Calculated properties

ferrosilite (ferrous metasilicate) in Pbca / HSE06 / cell volume per atom 11.2 A^3/atom [expt.: volume 10.94 Å³/atom (297 K, diffraction)]
Cs2TlAgBr6 in Fm-3m / HSE06+D3 / formation energy from the elements -1.17 eV per atom
cubic tin telluride / r²SCAN+rVV10 (remark: negative for an imaginary frequency, so the structure is unstable in this method) / zone-center TO phonon frequency -31.5 1/cm [expt.: zone-centre TO phonon 3.2 meV (rock salt, 4 K)]
defect pyrochlore silver antimonate / PBEsol / cell volume per atom 13.6 A^3/atom [expt.: volume 13.44 Å³/atom (298 K, diffraction)]